First-principles data

α-titanium | DFT (PBEsol) | volume: 16.7 Å³/atom; vs experiment: volume 17.66 Å³/atom (diffraction)
trigonal tellurium [P3_221], +0.8% biaxial strain in the (0001) plane | DFT-LDA | calculated band gap: 0.16 eV; vs experiment: unstrained Te (hexagonal, P3121): band gap 0.33 eV
Zn2NiO3 [P-3m1] | r2SCAN meta-GGA | formation energy: -1.40 eV/atom
NaBiTe2 [I4_1/amd] | LAK (remark: doubtful: it includes the strain energy of another functional's geometry) | energy relative to the P4/mmm structure: -78.75 meV/atom